Calculations on GeS$_2$ (space group #88) with HSE06 yield a formation energy of -0.40 eV per atom. Measurements on GeS2 (P21/c) find a formation enthalpy of -125 kJ/mol, or -0.431 eV per atom (at 298 K, by fluorine bomb calorimetry).
Calculations on CoRhAs (space group #62) with r2SCAN yield a formation energy of -0.17 eV per atom.
Calculations on Cs$_8$Pb$_3$Sn$_2$S$_4$ (space group #1) with r2SCAN+rVV10 yield a formation energy of -0.86 eV per atom.
Calculations on ZrRuO$_4$ (space group #10) with r2SCAN yield a formation energy of -2.41 eV per atom.